formula  symmetry  functional  result  observed
LaRuCoB2  #119  PET-OMat-S (machine-learned potential)  elastic stiffness coefficient c44 41.13 GPa; Poisson's ratio (Voigt–Reuss–Hill average) 0.262; longitudinal sound speed in the polycrystalline material 5.298 km/s; polycrystalline shear wave velocity 3.010 km/s; ΘD (elastic) 407.9 K  -
MgLaNi2As2  #164  SevenNet-0 (machine-learned potential)  elastic stiffness coefficient c44 37.34 GPa; Poisson's ratio (Voigt–Reuss–Hill average) 0.355; longitudinal sound speed in the polycrystalline material 4.667 km/s; polycrystalline shear wave velocity 2.210 km/s; ΘD (elastic) 282.8 K  -
Mg3Pt4Zn  #139  PET-OMAD-S (machine-learned potential)  elastic stiffness coefficient c44 83.73 GPa; Poisson's ratio (Voigt–Reuss–Hill average) 0.302; longitudinal sound speed in the polycrystalline material 4.232 km/s; polycrystalline shear wave velocity 2.255 km/s; ΘD (elastic) 304.6 K  -
SrIn2P2  #166  PET-OMat-S+D3(BJ) (machine-learned potential)  elastic stiffness coefficient c44 18.23 GPa; Poisson's ratio (Voigt–Reuss–Hill average) 0.292; longitudinal sound speed in the polycrystalline material 4.303 km/s; polycrystalline shear wave velocity 2.332 km/s; ΘD (elastic) 262.0 K  -
Li2BaSrSb2  #164  SevenNet-l3i5 (machine-learned potential)  elastic stiffness coefficient c44 16.65 GPa; Poisson's ratio (Voigt–Reuss–Hill average) 0.287; longitudinal sound speed in the polycrystalline material 3.538 km/s; polycrystalline shear wave velocity 1.934 km/s; ΘD (elastic) 206.6 K  -
Ta2MoRh  #123  PET-OMat-S (machine-learned potential)  elastic stiffness coefficient c44 75.74 GPa; Poisson's ratio (Voigt–Reuss–Hill average) 0.341; longitudinal sound speed in the polycrystalline material 4.839 km/s; polycrystalline shear wave velocity 2.378 km/s; ΘD (elastic) 312.1 K  -
CsCa4P2As  #123  DFT (PBEsol)  elastic stiffness coefficient c44 -1.84 GPa  -
Sn4C3Ge  I-42m  PET-MAD-S 1.6 (machine-learned potential)  elastic stiffness coefficient c44 74.98 GPa; Poisson's ratio (Voigt–Reuss–Hill average) 0.265; empirical Vickers hardness estimate 8.393 GPa; longitudinal sound speed in the polycrystalline material 5.186 km/s; polycrystalline shear wave velocity 2.931 km/s; ΘD (elastic) 365.5 K  -
In6AlSb7  #119  DFT (PBEsol)  elastic stiffness coefficient c44 28.14 GPa; Poisson's ratio (Voigt–Reuss–Hill average) 0.289; empirical Vickers hardness estimate 3.260 GPa; longitudinal sound speed in the polycrystalline material 3.637 km/s; polycrystalline shear wave velocity 1.980 km/s; ΘD (elastic) 203.4 K  -
Cd7HgS8  P3m1  PET-MAD-S 1.6 (machine-learned potential)  elastic stiffness coefficient c44 12.02 GPa; Poisson's ratio (Voigt–Reuss–Hill average) 0.388; longitudinal sound speed in the polycrystalline material 3.967 km/s; polycrystalline shear wave velocity 1.695 km/s; ΘD (elastic) 193.8 K  -
CaAl2La  #225  DFT (PBEsol)  elastic stiffness coefficient c44 54.22 GPa; directionally averaged bare plasma frequency 4.278 eV; ρ × λ (directional average) 13.58 10⁻¹⁶ Ω m²; Poisson's ratio (Voigt–Reuss–Hill average) 0.225; longitudinal sound speed in the polycrystalline material 4.888 km/s; polycrystalline shear wave velocity 2.913 km/s  -
MgCdO2  #122  PET-OMAD-S (machine-learned potential)  elastic stiffness coefficient c44 46.56 GPa; Poisson's ratio (Voigt–Reuss–Hill average) 0.373; longitudinal sound speed in the polycrystalline material 5.474 km/s; polycrystalline shear wave velocity 2.464 km/s; ΘD (elastic) 344.3 K  -
Sc2Ru3Ni  R-3m  PET-OMat-S (machine-learned potential)  elastic stiffness coefficient c44 62.48 GPa; Poisson's ratio (Voigt–Reuss–Hill average) 0.354; longitudinal sound speed in the polycrystalline material 5.646 km/s; polycrystalline shear wave velocity 2.680 km/s; ΘD (elastic) 358.5 K  -
MgGa2SiN4  I-42m  PET-OMAD-S (machine-learned potential)  elastic stiffness coefficient c44 142.2 GPa; Poisson's ratio (Voigt–Reuss–Hill average) 0.280; longitudinal sound speed in the polycrystalline material 8.030 km/s; polycrystalline shear wave velocity 4.437 km/s; ΘD (elastic) 661.8 K  -
CaHgCl2  R-3m  PET-MAD-S 1.6 (machine-learned potential)  elastic stiffness coefficient c44 0.78 GPa; Poisson's ratio (Voigt–Reuss–Hill average) 0.251; longitudinal sound speed in the polycrystalline material 1.721 km/s; polycrystalline shear wave velocity 0.993 km/s; ΘD (elastic) 101.0 K  -
Ti4RuPd  #123  DFT (PBEsol)  elastic stiffness coefficient c44 91.54 GPa; Poisson's ratio (Voigt–Reuss–Hill average) 0.290; longitudinal sound speed in the polycrystalline material 6.144 km/s; polycrystalline shear wave velocity 3.339 km/s; ΘD (elastic) 448.6 K  -
SrYZn  #139  PET-OMAD-S (machine-learned potential)  elastic stiffness coefficient c44 14.13 GPa; Poisson's ratio (Voigt–Reuss–Hill average) 0.296; longitudinal sound speed in the polycrystalline material 3.373 km/s; polycrystalline shear wave velocity 1.815 km/s; ΘD (elastic) 192.5 K  -
vanadium aluminium carbide  #166  PET-OMat-S (machine-learned potential)  elastic stiffness coefficient c44 47.06 GPa; Poisson's ratio (Voigt–Reuss–Hill average) 0.284; longitudinal sound speed in the polycrystalline material 7.304 km/s; polycrystalline shear wave velocity 4.010 km/s; ΘD (elastic) 577.4 K  V2AlC (211 MAX phase, P63/mmc): Poisson's ratio = 0.2, Debye temperature = 681 K (calorimetric); V2AlC (P63/mmc): longitudinal speed of sound = 7.989 km/s (polycrystal, ultrasonic speeds of sound), transverse speed of sound = 4.913 km/s (polycrystal, ultrasonic speeds of sound)
SrCdSi  I-4m2  PET-MAD-S 1.6 (machine-learned potential)  elastic stiffness coefficient c44 29.44 GPa; Poisson's ratio (Voigt–Reuss–Hill average) 0.236; longitudinal sound speed in the polycrystalline material 4.277 km/s; polycrystalline shear wave velocity 2.515 km/s; ΘD (elastic) 278.3 K  -
YCu4Zn2  I4/mmm  PET-OMat-S (machine-learned potential)  elastic stiffness coefficient c44 26.14 GPa; Poisson's ratio (Voigt–Reuss–Hill average) 0.341; longitudinal sound speed in the polycrystalline material 4.442 km/s; polycrystalline shear wave velocity 2.180 km/s; ΘD (elastic) 296.6 K  -
TiVW6  #123  PET-MAD-S 1.6 (machine-learned potential)  elastic stiffness coefficient c44 100.2 GPa; Poisson's ratio (Voigt–Reuss–Hill average) 0.302; longitudinal sound speed in the polycrystalline material 4.652 km/s; polycrystalline shear wave velocity 2.475 km/s; ΘD (elastic) 329.2 K  -
Ag4In  I4/m  PET-OMAD-S (machine-learned potential)  elastic stiffness coefficient c44 37.97 GPa; Poisson's ratio (Voigt–Reuss–Hill average) 0.369; longitudinal sound speed in the polycrystalline material 3.562 km/s; polycrystalline shear wave velocity 1.623 km/s; ΘD (elastic) 209.8 K  -
BaCaO2  #194  MACE-MPA-0+D3(BJ) (machine-learned potential)  elastic stiffness coefficient c44 48.83 GPa; Poisson's ratio (Voigt–Reuss–Hill average) 0.261; longitudinal sound speed in the polycrystalline material 5.459 km/s; polycrystalline shear wave velocity 3.105 km/s; ΘD (elastic) 398.4 K  -
YScCu  #107  SevenNet-l3i5 (machine-learned potential)  elastic stiffness coefficient c44 20.62 GPa; Poisson's ratio (Voigt–Reuss–Hill average) 0.340; longitudinal sound speed in the polycrystalline material 4.032 km/s; polycrystalline shear wave velocity 1.984 km/s; ΘD (elastic) 234.4 K  -